Ca2La4Sn2CN (space group I4/mmm, tetragonal) by PET-MAD-S 1.6 (machine-learned potential) → volume 26.2 Å³/atom
Ti3AlC (space group Pm-3m), +0.75% uniaxial strain along [110] by r2SCAN-L → volume 14.5 Å³/atom
VTaNbC3 (space group P-3m1, trigonal) by GGA-PBEsol → volume 10.3 Å³/atom
Si2CN4 (space group Aea2), -1.2% uniaxial strain along [100] by HISS → volume 12.9 Å³/atom
LaSc2H3At6 (space group Cm, monoclinic) by HSE06+D3(BJ) → volume 25.7 Å³/atom
KCaP (space group P4/nmm, tetragonal) by PBEsol+D3(BJ) → volume 28.8 Å³/atom
BaAgBiS3 (space group P21/m) by GGA-PBEsol → volume 25.4 Å³/atom
MgCd7SSe7 (space group P3m1, trigonal), -1% biaxial strain in the (0001) plane by r²SCAN → volume 27.8 Å³/atom
NbRuIrCo (space group Pmmm) by LDA → volume 13.3 Å³/atom
AlB2-type HfB2 (space group P6/mmm), -1.5% uniaxial strain along [11-20] by GGA-PBEsol → volume 9.6 Å³/atom; vs measured: unstrained HfB2 (P6/mmm): volume 9.90 Å³/atom (diffraction)
BaSrNBr (space group R3m, rhombohedral) by vdW-DF → volume 28.2 Å³/atom
Cu2HgBr2ClI (space group P1, triclinic) by HSE → volume 29.5 Å³/atom